## LiTaO3 (lithium metatantalate) [Cmcm]
HSE06@PBE results
calculated E_g: 5.5 eV
observed: LiTaO3 (R3c): band gap = 4.8 eV (powder, UV-vis diffuse reflectance)